Simulation summary

When C3H9Br2ITe [C2/c] is calculated with GGA-PBEsol, the V/N is 16.9 Å3/atom.
We ran LDA on Zn₂SiO₄-II (-2% uniaxial strain along [001]) (remark: doubtful) and found that its hole conductivity effective mass (directional harmonic mean) is 2.923 m0.
When rhombohedral CdPb₇Te₈ [R3m, #160] is calculated with r²SCAN, the crystallographic density Dx is 6.012 g/cm³, the mean nearest-neighbour distance is 3.019 Å, the length of lattice vector a is 4.519 Å, the unit cell dimension c is 121.1 Å and the mean distance d_avg of the 4 nearest atoms from the Pb site is 3.195 Å.
When monoclinic Pb₃HgSSe₃ [Cm, #8] is calculated with r²SCAN, the V/N is 29.3 Å3/atom.
When tetragonal Sc₂CrAg [P4/mmm, #123] is calculated with PBEsol+SOC, the net spin moment is 0.51 Bohr magnetons per atom.
When tetragonal Ag₂O [P4₂/mnm, #136] is calculated with r²SCAN, the V/N is 15.8 Å3/atom. When Ag2O (Pn-3m) is measured, the volume is 17.50 Å³/atom (diffraction).
We ran GGA-PBEsol on cubic Cr₂As [Fm3̄m, #225] (remark: not the ground state) and found that its net spin moment is 1.33 Bohr magnetons per atom.
We ran PET-OMAD-S (machine-learned potential) on orthorhombic Ti₃VN₄ [Cmmm, #65] and found that its bulk modulus is 275 GPa.